Computed values

LaAgAlSi₂ (I4mm) by BLYP -> volume 21.9 A^3/atom
RePt₂ (Cmcm) by DFT (PBEsol) -> volume 14.7 A^3/atom
PtAs (P3̄m1) by PET-OMat-S (machine-learned potential) -> volume 19.9 A^3/atom
ordered YSc₀.₅In₀.₅N₂ (Cmmm), at 4 GPa by DFT (r2SCAN) -> volume 13.1 A^3/atom
CsZnP (P6̄m2) by DFT (r2SCAN) -> volume 28.2 A^3/atom
VRuAs (F4̄3m) by DFT (LDA) -> volume 15.3 A^3/atom
NaAlSe₂S (Cm) by hybrid DFT (HSE06) -> volume 24.3 A^3/atom
Ba2HfOS3 (Immm) by PBEsol+U -> volume 23.5 A^3/atom
Al₂TeSBr₂ (P1̄) by r2SCAN+D3(BJ) -> volume 29.8 A^3/atom
Ca₃Nb₂O₈ (R3̄m) by MACE-MPA-0 (machine-learned potential) -> volume 15.2 A^3/atom
Li₂BaMg₂Si₂ (R3̄m) by hybrid DFT (HSE06) -> volume 22.4 A^3/atom [measured: volume 22.52 Å³/atom (293 K, diffraction)]
GeSe (germanium selenide) (P3m1) by DFT (LDA) (remark: doubtful: it relaxed to a cell whose proportions differ from the given one's by over 8%) -> volume 23.1 A^3/atom [measured: GeSe (Pnma): volume 22.57 Å³/atom (diffraction)]